Calculated properties

When monoclinic Nb6C5 [C2/m] is calculated with r²SCAN, the average volume per atom is 12.2 A^3/atom. In experiments on it, the volume is 12.00 Å³/atom (diffraction).
We ran TPSS on LaO3Y [Imma] (remark: doubtful: it includes the strain energy of another functional's geometry) and found that its formation enthalpy is -3.51 eV atom⁻¹.
We ran SevenNet-l3i5 (machine-learned potential) on Mg3Se2Te [Immm] and found that its formation enthalpy is -1.06 eV atom⁻¹.
We ran GGA-PBEsol on Ag2HgSeSiTe3 [Cm] (Cm order with 50% unlike pairs) and found that its computed band gap Eg is 0.00 eV.
When monoclinic Nb12O29 (-1.6% biaxial strain in the (100) plane) is calculated with SevenNet-l3i5 (machine-learned potential), the average volume per atom is 14.5 A^3/atom. As measured, unstrained Nb12O29 (C2/m) has a volume of 13.96 Å³/atom (diffraction).
When AgCo3Ir2 [P3m1] is calculated with r²SCAN, the formation enthalpy is 0.13 eV atom⁻¹.
When Li2CaMgBr6 [R3] (on the lattice of Li2CaMgCl6) is calculated with HSE, the computed minimum direct band gap is 6.309 eV.
We ran PBEsol+DMFT on Br3Co [C2/m] and found that its computed band gap Eg is 0.76 eV.
We ran SevenNet-0 (machine-learned potential) on IrKSe2 [P-3m1] (on the lattice of KIrS2) and found that its C44 is 33.20 GPa, its ν (Hill average) is 0.350, its aggregate compressional wave velocity VP is 3.966 km s⁻¹, its S-wave velocity of the polycrystalline material is 1.906 km s⁻¹ and its elastic-constant Debye temperature TD is 230.4 K.
We ran SevenNet-0 (machine-learned potential) on YInPbCl6 [P312] and found that its formation enthalpy is -1.69 eV atom⁻¹.
When As4Te5 [P2_1/m] (at 1.5 GPa) is calculated with HSE06+D3, the maximum distance from As to its first-shell neighbors is 2.637 Å and the volume change is -8.950 %.
When Br5CuLi4 [R3m] (-1% uniaxial strain along [11-20]) is calculated with HSE, the computed band gap Eg is 3.36 eV.
When MnIn [P4/mmm] is calculated with MACE-MPA-0 (machine-learned potential), the bulk modulus B0 is 68 GPa.
We ran GGA-PBEsol on Al6Eu2Ge6La [P-31m] and found that its average volume per atom is 21.6 A^3/atom.
When Ag8In3Sn [R3m] (+1% uniaxial strain along [0001]) is calculated with HSE12, the computed band gap Eg is 0.00 eV.
When Ag3NbO4 [I-42m] is calculated with r²SCAN, the hole conductivity effective mass (directional harmonic mean) is 1.764 m0.
When C6H6N2O2 [Pna21] is calculated with PET-OMat-S+D3(BJ) (machine-learned potential), the minimum optical phonon frequency ω_min at the Γ point (imaginary modes negative) is 41.90 cm^-1.
When Ba2OTe [P4/nmm] (-1% biaxial strain in the (001) plane) is calculated with r²SCAN, the hole conductivity effective mass (directional harmonic mean) is 0.582 m0, the median photon energy hν for optical transitions is 5.908 eV, the strain energy Es is 2.421 meV atom⁻¹ and the mean in-plane stress (negative in compression) is -1.087 GPa.
When CsF6HgSc [P312] (on the lattice of CsHgGaF6) is calculated with OFR2 (remark: doubtful), the hole conductivity effective mass (directional harmonic mean) is 7.069 m0.
When NaSbSeTe [R3m] is calculated with GGA-PBEsol (remark: doubtful), the hole conductivity effective mass (directional harmonic mean) is 0.476 m0.
We ran HSE on CInNbTa [P-3m1] and found that its formation enthalpy is -0.55 eV atom⁻¹.
When C19Cr2Fe3O19Sb2 [P-1] (-3% uniaxial strain along [010]) is calculated with rVV10 (remark: doubtful: the cell isn't fully relaxed), the hole conductivity effective mass (directional harmonic mean) is 3.900 m0, the strain energy Es is 0.973 meV atom⁻¹ and the uniaxial stress (+ tensile, − compressive) is -0.753 GPa.
When Ir4Pt3 [Imm2] is calculated with GGA-PBEsol, the density ρ is 22.19 g/cm³, the average nearest-neighbor distance is 2.700 Å, the unit-cell edge length a is 2.737 Å, the unit-cell edge length b is 3.856 Å, the c lattice constant is 19.20 Å and the mean distance d_avg of the 12 nearest atoms from the Ir site is 2.728 Å.
When C6H8P2O4S [P2_1/m] is calculated with rVV10, the hole conductivity effective mass (directional harmonic mean) is 0.833 m0.
When Cd3ZnS2Te2 [R3m] is calculated with r2SCAN+rVV10, the hole conductivity effective mass (directional harmonic mean) is 0.285 m0.
We ran r²SCAN on Bi2CdSn [Fm-3m] (at 6 GPa) and found that its mean density of states in a window of roughly ±0.2 eV centred on EF is 0.523 states/eV per atom and its Fermi velocity averaged over the Fermi surface is 9.464 10⁵ m/s.
When ClGeH3 [Cmc2_1] (at 3 GPa) is calculated with rev-vdW-DF2 (remark: doubtful), the hole conductivity effective mass (directional harmonic mean) is 1.009 m0.
When C8H4Cl2N2 [C2/c] (at 4 GPa) is calculated with HSE06+D3(BJ), the computed minimum direct band gap is 3.221 eV and the hole conductivity effective mass (directional harmonic mean) is 1.231 m0.
When Ni6Al5Si [Cmmm] is calculated with BLYP, the mean density of states in a window of roughly ±0.4 eV centred on EF is 0.371 states/eV per atom.
When Co5Ni2Pt2Ru [P4mm] is calculated with GGA-PBEsol, the formation enthalpy is 0.15 eV atom⁻¹.
When Ir7Nb5 [Pmm2] (-1.2% uniaxial strain along [010]) is calculated with GGA-PBEsol, the mean density of states in a window of roughly ±0.4 eV centred on EF is 0.802 states/eV per atom, the strain energy Es is 2.830 meV atom⁻¹ and the uniaxial stress (+ tensile, − compressive) is -5.026 GPa.
We ran r²SCAN on TiSiC2 [P63mc] (+1.5% uniaxial strain along [11-20]) and found that its unit-cell edge length a is 3.186 Å, its c lattice constant is 10.64 Å, its density ρ is 3.515 g/cm³, its average nearest-neighbor distance is 1.930 Å, its shortest center-to-vertex distance in the Ti coordination polyhedron is 1.997 Å and its maximum distance from Ti to its first-shell neighbors is 2.077 Å.